trigonal Ta2VC3 (space group P-3m1, no. 164)
functional: DFT-PBE
volume: 11 Å³ per atom

ZnIn2SnO6 (space group P-6m2), at 3 GPa
functional: PET-OMAD-S (machine-learned potential)
volume: 12 Å³ per atom

monoclinic Ru4PdNi3Si4 (space group Pm, no. 6), -0.5% [010] uniaxial strain
functional: DFT-r2SCAN
volume: 12 Å³ per atom

monoclinic Ge4InBi3Te10 (space group Pm, no. 6)
functional: DFT-PBEsol
volume: 31 Å³ per atom

tetragonal Au9InSnSb (space group P4mm, no. 99)
functional: MACE-MPA-0 (machine-learned potential)
volume: 20 Å³ per atom

AuInO2 (space group P63/mmc)
functional: DFT-PBE
volume: 15 Å³ per atom

monoclinic Pb4MnS2Te3 (space group C2/m, no. 12), +1% (001) biaxial strain
functional: CHGNet 0.3.0 (machine-learned potential)
volume: 31 Å³ per atom

rhombohedral InAlO3 (space group R3m, no. 160)
functional: PBE+D3(BJ)
volume: 12 Å³ per atom

ZnSnO3 (space group R3c), +3% biaxial strain in the (0001) plane
functional: rigid-ion Morse (force field)
volume: 11 Å³ per atom

CaPbTi2O5Te (space group Amm2)
functional: SevenNet-l3i5 (machine-learned potential)
volume: 18 Å³ per atom

tetragonal BiVO4 (BVO) (space group P-4m2, no. 115), external pressure of 5 GPa
functional: WC
volume: 11 Å³ per atom
experiment: BiVO4 (Pbcn) at ambient pressure: volume = 13.46 Å³/atom (diffraction)

anatase titanium dioxide (space group I4_1/amd, no. 141)
functional: DFT-r2SCAN
volume: 11 Å³ per atom
experiment: volume = 12.01 Å³/atom (diffraction)

Ba2SrTi3O9 (space group Cmmm), +1.2% uniaxial strain along [100]
functional: MACE-MPA-0 (machine-learned potential)
volume: 13 Å³ per atom

orthorhombic CrGeO4 (space group Cmmm, no. 65)
functional: DFT-PBE
volume: 10 Å³ per atom

hexagonal NbSe2 (niobium diselenide) (space group P6_3/mmc, no. 194)
functional: PBE+D3(BJ)
volume: 21 Å³ per atom
experiment: volume = 21.44 Å³/atom (diffraction)

hexagonal Ca (calcium) (space group P6_3/mmc, no. 194)
functional: CHGNet 0.3.0 (machine-learned potential)
volume: 42 Å³ per atom
experiment: Ca (Fm-3m): volume = 43.63 Å³/atom (299 K, diffraction)